At the r2SCAN+U level, elpasolite Rb₂KFeF₆ (remark: the magnetic order is undecided) shows a magnetic moment of 0.50 μB/atom.
According to r2SCANh, YbHf3O7 (Cmcm) has a calculated band gap of 0.67 eV.
According to PBEsol, quasi-harmonic to first order, Be₂TcN₃ (#194) has a thermal expansion along c at 300 K by PBEsol of 3.6 10⁻⁶/K.
According to r2SCAN+U+rVV10, Mn2I3Cl (C2) has a density of 4.01 g/cm³ and an energy above competing phases of 81 meV/atom.
According to GGA-PBEsol, LiZnF₃ (#8) has a formation energy of -2.51 eV/atom.
At the r²SCAN level, Ba₂TaReO₆ (#225) shows a density of 9.10 g/cm³, an energy above competing phases of 99 meV/atom, a cohesive energy of 6.43 eV/atom and a states at Fermi level of 0.12 per eV per atom.
According to r²SCAN, Li₃Ru₅Si₂ (#139) has a magnetic moment of 0.26 μB/atom.
According to r²SCAN, EuPd₂Sn₂ (#129) has a formation energy of -0.76 eV/atom.
According to r2SCAN+rVV10, wurtzite MgTe (P63mc) (metal: Mg) has a reduction limit against Mg of 0.00 V, a capacity for Mg of the first step of reduction of 0 mAh/g, an oxidation limit against Mg of 0.99 V and a capacity for Mg of the first step of oxidation of 176 mAh/g.
At the r2SCAN+rVV10 level, NaIrS2 (P-3m1) shows a formation energy of -0.87 eV/atom.
At the r2SCAN+U level, LiFeO2 (Pmc21) shows a formation energy of -1.93 eV/atom. Experimentally, LiFeO2 (alloy, Fm-3m) has a formation enthalpy of -750.7 kJ/mol, or -1.945 eV/atom (solution calorimetry).
According to r2SCAN+U, Zn₄FeScO₇ (#160) has a density of 5.20 g/cm³ and an energy above competing phases of 20 meV/atom.